{"compound": "GaAl2P2N", "space_group": "Imm2", "method": "PET-OMAD-S+D3(BJ) (machine-learned potential)", "formation enthalpy [eV/atom]": -0.50}
{"compound": "2H-Se₂W", "system": "+2.25% [11̄00]/[112̄0] shear strain", "method": "r2SCAN+D3(BJ)", "calculated bandgap [eV]": 1.11, "lab value": "unstrained Se2W (2H, P63/mmc): band gap 1.3 eV (time-resolved ARPES)"}
{"compound": "BaFScTe₂", "space_group": "P4/mmm, tetragonal", "method": "PET-MAD-S 1.6 (machine-learned potential)", "lowest Γ-point phonon frequency excluding acoustic modes (imaginary reported as negative) [1/cm]": 54.99, "lattice thermal conductivity (κ_xx + κ_yy + κ_zz)/3 at 300 K [W/m-K]": 5.511, "lattice thermal conductivity κ_⊥ (normal to c) at 300 K [W/m-K]": 4.928, "c-axis κ_lat at 300 K [W/m-K]": 6.678, "isotopically pure lattice thermal conductivity κ_pure at 300 K, averaged over x, y and z [W/m-K]": 5.590}
{"compound": "NbO₄Sc", "space_group": "C2/m, monoclinic", "method": "hybrid DFT (HSE06)", "cell parameter a [Å]": 12.85, "lattice constant b [Å]": 3.890, "unit cell dimension c [Å]": 6.830, "mass density [g/cm³]": 4.107, "mean NN distance [Å]": 1.922, "conventional unit-cell parameter β [degrees]": 107.0}
{"compound": "ordered Hf₀.₅Zr₀.₅CrMo", "space_group": "Imm2, orthorhombic", "method": "AM05", "volume per atom [Å³/atom]": 16.0}
{"compound": "CuAu-ordered CuInS2", "space_group": "P-4m2", "method": "r2SCAN0", "calculated min. direct gap [eV]": 2.015, "lab value": "CuInS2 (I-42d): band gap 1.55 eV (bulk)"}
{"compound": "ordered PtAl₀.₂₅Ga₀.₇₅Ge", "space_group": "P4̄3m, cubic", "system": "[001] axis strained uniaxially by +2%", "method": "CHGNet 0.3.0 (machine-learned potential)", "volume per atom [Å³/atom]": 18.1}
{"compound": "NaLiSe", "space_group": "R-3m", "method": "DFT (PBEsol)", "remark": "doubtful; without LO-TO splitting", "highest Γ-point phonon frequency [1/cm]": 375}
{"compound": "Ba₂GeO₆Ti", "space_group": "Fm3̄m, cubic", "method": "M06-2X", "calculated bandgap [eV]": 7.77}
{"compound": "TaHf4VC3", "space_group": "P3m1", "method": "DFT-LDA", "magnetic moment per atom [Bohr magnetons per atom]": 0.00}
{"compound": "I₃KRb₂", "space_group": "P3̄m1, trigonal", "method": "DFT (PBEsol)", "lowest Γ-point phonon frequency excluding acoustic modes (imaginary reported as negative) [1/cm]": 38.89, "orientationally averaged electronic relative permittivity ε_r,∞": 2.896, "zero-frequency electronic refractive index (directional average)": 1.702, "extraordinary minus ordinary refractive index": 0.002}
{"compound": "ordered VNbMo₀.₅W₀.₅P₃", "space_group": "R3, rhombohedral", "method": "RPA@r2SCAN", "formation enthalpy [eV/atom]": -0.81}
{"compound": "BaIKO₆Sr", "space_group": "R3, rhombohedral", "method": "hybrid DFT (HSE06)", "calculated min. direct gap [eV]": 4.024}
{"compound": "Hf2ZrTaN4", "space_group": "Pmm2", "method": "DFT (r2SCAN)", "formation enthalpy [eV/atom]": -1.69}
{"compound": "Li3VS2Se2", "space_group": "Cmm2", "method": "r2SCAN+D3(BJ)-ATM", "orientationally averaged electronic relative permittivity ε_r,∞": 3.400, "zero-frequency electronic refractive index (directional average)": 1.844}
{"compound": "As₂Mo", "space_group": "P6₃/mmc, hexagonal", "method": "rSCAN", "remark": "doubtful: it includes the strain energy of another functional's geometry", "formation enthalpy [eV/atom]": -0.22}